Simulation summary

MACE-MPA-0 (machine-learned potential) predicts that Y2TeO6 [R-3] has a volume of 17.7 Å³ per atom. In experiments on Y2TeO6 (P212121), the volume is 13.08 Å³/atom (293 K, diffraction).

RPBE predicts that the (100) surface of FeAlF5 [#71] (7.2 Å thick) has an electron affinity of 3.74 eV.

DFT-PBE predicts that Y2HfO5 [#63] has a lattice constant a of 4.107 Å, a lattice constant b of 11.22 Å, a lattice constant c of 10.88 Å, a density of 5.779 g/cm³, a mean distance to the nearest neighbour of 2.121 Å and a shortest distance between two atoms of 2.023 Å.

DFT-PBEsol predicts that neutral H_i in delta-molybdenum mononitride [#186] (32-atom supercell, N-rich conditions) has a formation energy of 1.95 eV.

PBE+D2 predicts that the (10-10) surface of wurtzite cadmium oxide [#186] (15.5 Å thick) (remark: doubtful: the gap is so narrow that the bands may be crossed or inverted) has a calculated smallest direct gap of 0.138 eV. When bulk CdO (rocksalt, Fm-3m) is measured, the smallest direct gap is 2.3 eV (optical band gap).

DFT-PBE predicts that neutral V_Al in 211 MAX phase Nb2AlC (32-atom supercell, -0.75% in-plane biaxial strain, (0001)-oriented in the ordered crystal's frame) has a mean outward shift of the defect site's first shell of neighbours of -0.013 Å and a largest shift of a host atom of 0.074 Å.

HSE06@PBE gives the (010) surface of InGa2Al3As6 [#8] (18.3 Å thick) a calculated band gap of 1.50 eV.

PBEsol+D3 predicts that a sheet of BiSbSeTe2 [R3m] (1 layer) (remark: doubtful) has an ionization potential of 5.23 eV.

r2SCAN+rVV10 gives InGa2AlO6 [#146] a formation energy of -2.35 eV per atom.

LAK predicts that CuAu-ordered Ga2SbAs has a calculated band gap of 0.59 eV. In experiments on GaAs0.5Sb0.5 (alloy, F-43m), the band gap is 0.81 eV.

DFT-PBEsol predicts that the (0001) surface of Ni3Sn [P63/mmc] (6.3 Å film) (remark: doubtful) has a density of states within about 0.2 eV of the Fermi level of 1.057 states/eV per atom.

SevenNet-l3i5 (machine-learned potential) predicts that CoAuSe4 [#14] has a bulk modulus of 79 GPa.

Stillinger-Weber (force field) predicts that Cd2Zn3Se2Te3 [#160] has a lowest optical phonon at the zone centre (negative if imaginary) of 36.50 cm⁻¹.

AM05 gives NiPdGe [#189] a formation energy of -0.40 eV per atom.

DFT-r2SCAN predicts that Sr2PdAu3Ge4 [#21] has a density of states within about 0.4 eV of the Fermi level of 0.361 states/eV per atom and an energy of mixing from SrPd2Ge2 and SrAu2Ge2 in the I4/mmm structure of -1.559 meV/atom.

DFT (LDA) gives the (11-20) surface of PbGeCSi [#156] (7.6 Å thick) (remark: doubtful: it includes the strain energy of another functional's geometry) a surface energy of 0.90 J/m².